formula & space group & system & theory & remark & result & lab value \\
\hline
Al8 Nb3 Ru4 & Fm-3m & - & r²SCAN & - & formation energy from the elements -0.56 eV/atom & - \\
In1 S2 Y1 & P6₃/mmc & - & r2SCAN+rVV10 & - & formation energy from the elements -1.63 eV/atom & - \\
Ge5 S8 Te2 & I-4 & - & r²SCAN & - & formation energy from the elements -0.30 eV/atom & - \\
Ga1 Tb2 Tc3 & R-3m & - & r²SCAN & - & formation energy from the elements -0.38 eV/atom & - \\
Al3 Te6 Y1 & P-31c & - & G0W0 with spin-orbit coupling & - & calculated bandgap energy 2.84 eV & - \\
Ag1 La3 O6 & P2/m & - & r²SCAN & - & D_calc 6.66 g cm⁻³; formation energy with respect to competing phases -7 meV per atom; cohesive energy 6.03 eV/atom & - \\
Ac1 La7 N14 Zr6 & R-3 & (10-11) surface & r²SCAN & - & workfunction 2.30 eV & - \\
Pd7PtIn2Al2 & Pm & (100) surface & r2SCAN+rVV10 & - & surface energy γ 1.79 J/m² & - \\
Hf31 Ni1 O64 & Cmm2 & - & r²SCAN & - & volume 11.1 Å³ per atom & - \\
enargite Cu₃AsS₄ & - & - & HSE06+D3 & - & calculated smallest direct gap 1.40 eV; calculated E_g (with SOC) 1.40 eV; D_calc 4.65 g cm⁻³; formation energy with respect to competing phases -37 meV per atom & smallest direct gap 1.44 eV (optical and photocurrent spectra), band gap 1.24 eV, density 4.4 g/cm³ (enargite, mineral, specific gravity) \\
Al1 Ba1 Li1 Mg2 N4 Sr1 & P2₁/m & - & r²SCAN & - & D_calc 4.23 g cm⁻³; formation energy with respect to competing phases 72 meV per atom; cohesive energy 4.06 eV/atom & - \\
KNd2CuS4 & Cmcm & neutral S vacancy & r²SCAN & 4f moments left out & total magnetic moment change ΔM upon vacancy formation 0.00 μ_B & - \\
C10 Hf15 Pb6 & C2/m & - & r²SCAN & - & formation energy from the elements -0.83 eV/atom & - \\
C6 Ti5 V4 & C2/m & - & r²SCAN & - & incompressibility 211 GPa & - \\
α-Bi & - & - & r2SCAN+rVV10 & - & magnetic moment 0.00 μB/atom & - \\
Ga3 Lu1 S7 Sr1 & P31c & (11-22) surface & r2SCAN+rVV10 & - & surface energy γ 0.66 J/m² & - \\